According to GW (G0W0 from HSE06), WSr3S6 (space group C2/m) has a calculated smallest direct gap of 1.292 eV and a median ħω of optical transitions of 2.752 eV.

According to LDA+U, CdZn2Mg3Se3Te3 (space group Cm) has a calculated smallest direct gap of 1.253 eV.

At the DFT-HSE06 level, BiTiPbNaO6 (space group F-43m) shows a calculated smallest direct gap of 2.524 eV.

According to HISS+SOC, Pb6SSeTe4 (space group Cm) has a calculated smallest direct gap of 0.462 eV.

At the optPBE-vdW level, C12H12Cl12 (space group P-1) shows a calculated smallest direct gap of 4.453 eV.

According to DD-r2SCANH, Na2SiS3 (space group Cmc21) has a calculated smallest direct gap of 5.430 eV.

According to rev-vdW-DF2, TeAsI (space group P21/m) has a calculated smallest direct gap of 0.884 eV.

At the DFT-r2SCAN level, Sn2CsBr5 (space group I4/mcm) (uniaxial [110] strain of -3%) shows a calculated smallest direct gap of 2.868 eV. In the lab, unstrained Sn2CsBr5 (I4/mcm) shows an optical gap of 3.3 eV (powder, diffuse reflectance).

At the r2SCANh level, HfAl2MgO6 (space group R3) shows a calculated smallest direct gap of 6.873 eV.

According to r2SCAN+D3(BJ), Hf2Pt2S3Se5 (space group P3m1) has a calculated smallest direct gap of 1.201 eV.

At the WC level, GaAl6P4As3 (space group R3m) ((0001) biaxial strain, ε_∥ = +1.6%, ε_⊥ = 0) shows a calculated smallest direct gap of 1.573 eV.

According to DFT-HSE06, PbGe4SiN8 (space group I-4) (+0.8% uniaxial strain along [001]) has a calculated smallest direct gap of 2.783 eV, a strain energy of 0.349 meV per atom and an applied uniaxial stress (σ > 0 for tension) of 1.306 GPa.

At the evGW0@r2SCAN level, C2F4 (space group P21/c) shows a calculated smallest direct gap of 9.216 eV.

According to DFT-HSE06, FeC6Ge2N6 (space group P-3) (remark: doubtful: the cell's symmetry or starting geometry may have kept it from a lower structure) has a calculated smallest direct gap of 5.332 eV.

According to DFT-HSE06, V2ZnO6 (space group C2) (uniaxial [100] strain of -2%) has a calculated smallest direct gap of 4.086 eV. In experiments on unstrained V2ZnO6 (C2/m), the smallest direct gap is 2.6 eV (powder, diffuse reflectance).

At the GW (G0W0 from r2SCAN) level, BiLaZn2O6 (space group R-3) shows a calculated smallest direct gap of 3.743 eV.

At the DFT-HSE06 level, HgCdS2 (space group Pna21) shows a calculated smallest direct gap of 1.289 eV and a direction-averaged hole mass m_h (harmonic mean) of 0.311 m₀.

At the GW (G0W0 from HSE06) level, ScKTe2 (space group P63/mmc) shows a calculated smallest direct gap of 2.833 eV.

At the r2SCAN+D3(BJ) level, C6H10ClNO2 (space group P-1) shows a calculated smallest direct gap of 5.547 eV.

According to DFT-HSE06, tetragonal SnCsBr3 (-1.5% isotropic strain within the (001) plane) has a calculated smallest direct gap of 1.047 eV, a strain energy of 2.073 meV per atom and a direction-averaged in-plane stress σ_ip (positive for tension) of -0.559 GPa.

At the MS2 level, CO2 (space group P42/mnm) (at 1.5 GPa) shows a calculated smallest direct gap of 7.791 eV.

At the DFT-PBEsol level, a sheet of TiSn2Se6 (+2% biaxial strain in its plane) (remark: doubtful: the gap is so narrow that the bands may be crossed or inverted) shows a calculated smallest direct gap of 0.505 eV.

At the DFT-r2SCAN level, Al4B3P7 (space group Imm2) shows a calculated smallest direct gap of 1.178 eV.

According to HSE06+D3(BJ), C10H18Br2N4S2Sn (space group P-1) has a calculated smallest direct gap of 4.567 eV.

At the r2SCAN+rVV10 level, C10H6Se2 (space group P-1) shows a calculated smallest direct gap of 2.419 eV.

According to DD-RSH-CAM, Rb2I3Br (space group C2/m) has a calculated smallest direct gap of 4.396 eV.

At the DFT-r2SCAN level, Sc2Bi2BaSe7 (space group R32) shows a calculated smallest direct gap of 2.364 eV.

According to B3PW91, Mg3S2Te (space group Immm) has a calculated smallest direct gap of 2.116 eV.

According to DFT-r2SCAN, Cu4CaSrO4 (space group I-4m2) has a calculated smallest direct gap of 1.896 eV.

According to DFT-r2SCAN, cubic double perovskite TaPb2ScO6 (at a pressure of 6 GPa) has a calculated smallest direct gap of 3.083 eV.

According to M06-HF, Na2ZrSeO6 (space group R-3) (+2% biaxial strain in the (0001) plane) has a calculated smallest direct gap of 11.19 eV.

According to r2SCAN+D3(BJ), YBrClI (space group P-1) (uniaxial [010] strain of -1%) has a calculated smallest direct gap of 2.913 eV.